Nb2CoRu3 in Cmmm was studied in PBEsol, where its volume equals 14 A^3/atom. hexagonal MoAu₅ in P-62m, hexagonal (under biaxial strain of -1% in the (0001) plane) was studied in r2SCAN, where its DOS near E_F (about ±0.2 eV) equals 0.373 states/eV per atom, its spin polarization near E_F equals 6.92 %, its largest on-site spin moment equals 1.031 μB, its elastic strain energy equals 3.020 meV atom⁻¹ and its average in-plane normal stress (+ tensile, − compressive) equals -3.142 GPa. Within PBEsol, monoclinic Ca₂Au₂Ga₃Al in Cm, monoclinic (+2.4% strain applied along the [100] axis) is found to have a DOS near E_F (about ±0.2 eV) of 0.300 states/eV per atom, an elastic strain energy of 3.798 meV atom⁻¹ and a uniaxial stress (tension positive) of 2.700 GPa. ullmannite-type IrBiS (-2.4% strain applied along the [001] axis) was studied in r2SCAN, where its volume equals 19 A^3/atom. rhombohedral Ga₄N₃P in R3m, rhombohedral was studied in HSE06, where its calculated band gap E_g equals 0.0 eV. tetragonal LiAgSc₂Se₄ in I-4, tetragonal was studied in LDA (remark: doubtful: it includes the strain energy of another functional's geometry), where its heat of formation equals -1.1 eV atom⁻¹. Within HSE06, triclinic Li₄In₂Al₂Se₃S₅ in P1, triclinic (+1% biaxial strain in (100), no Poisson relaxation) is found to have a calculated band gap E_g of 3.6 eV. Within HISS, defect pyrochlore lead metastannate (4 GPa) is found to have a calculated band gap E_g of 0.0 eV. Experiment gives PbSnO3 (Fd-3m) at ambient pressure a band gap of 2.8 eV (powder, UV-vis diffuse reflectance). trigonal Hf₉Ta₂NbO₃ in P-3m1, trigonal (-1.5% strain applied along the [0001] axis) was studied in PBEsol+DMFT, where its maximum long-time d-shell magnetic moment in the paramagnetic phase equals 0.117 μB, its maximum equal-time d-shell moment equals 1.749 μB and its quasiparticle mass renormalization equals 1.018. Within PBEsol, tetragonal RbMnBi in P4/nmm, tetragonal (remark: not the ground state) is found to have a volume of 33 A^3/atom. Within r2SCAN, Al5GaPN2Sb3 in Cm is found to have a DOS near E_F (about ±0.4 eV) of 0.090 states/eV per atom. Within PBEsol, Ca2Ti2SnO8 in C2/m (+1.5% uniaxial strain along [001]) is found to have a directionally averaged hole effective mass (harmonic mean) of 2.470 mₑ, an elastic strain energy of 1.652 meV atom⁻¹ and a uniaxial stress (tension positive) of 2.783 GPa. Within PBEsol, CuZr in Pm-3m (+1.5% uniaxial strain along [111]) (remark: without LO-TO splitting) is found to have a highest phonon wavenumber at q = 0 (without LO–TO splitting) of 163 cm⁻¹. Within r2SCAN+D3(BJ), HfSn4Se10 in P-3m1 (-0.75% biaxial strain in the (0001) plane) is found to have a unit-cell edge length a of 3.780 Å, a c-axis length of 31.31 Å, a ρ of 6.184 g cm⁻³, an average nearest-neighbor distance ⟨d_NN⟩ of 2.694 Å, a shortest bond length from Sn to its first coordination sphere of 2.699 Å and a first-shell Sn bond distance (max.) of 2.700 Å. Within RPA@r2SCAN, orthorhombic MoSi₂C₃ in Cmc2₁, orthorhombic is found to have a heat of formation of 0.2 eV atom⁻¹. D019 Fe₃Ga in P6₃/mmc, hexagonal (under biaxial strain of -2% in the (0001) plane) was studied in CHGNet 0.3.0 (machine-learned potential), where its elastic strain energy equals 5.739 meV atom⁻¹ and its average in-plane normal stress (+ tensile, − compressive) equals -3.942 GPa. Within BEEF-vdW, CeCdPO in R-3m (on the lattice of CeZnPO) is found to have a DOS near E_F (about ±0.2 eV) of 1.281 states/eV per atom, a spin polarization near E_F of 91.80 % and a largest on-site spin moment of 0.848 μB. Within r2SCAN, monoclinic SnPtS₃Se in Pm, monoclinic is found to have a calculated smallest direct gap of 1.478 eV. Within rVV10, HfWSe4 in P2/m is found to have a heat of formation of -0.7 eV atom⁻¹. cubic MoMnAs in P-43m, cubic (+0.75% strain applied along the [110] axis) was studied in SG4, where its volume equals 15 A^3/atom. cubic perovskite SrNbO₃ (under biaxial strain of -1% in the (001) plane) was studied in PBEsol, where its volume equals 13 A^3/atom. In the lab, unstrained SrNbO3 (Pnma) shows a volume of 13.07 Å³/atom (diffraction). monoclinic GdNbS₄ in C2/c, monoclinic was studied in HSE06, where its net spin moment equals 1.2 Bohr magnetons per atom. Within PET-MAD-S 1.6 (machine-learned potential), trigonal Sn₆Ge₅C in P3m1, trigonal is found to have a volume of 27 A^3/atom. Within AM05, rocksaline MgWN₂ is found to have a directionally averaged hole effective mass (harmonic mean) of 0.365 mₑ.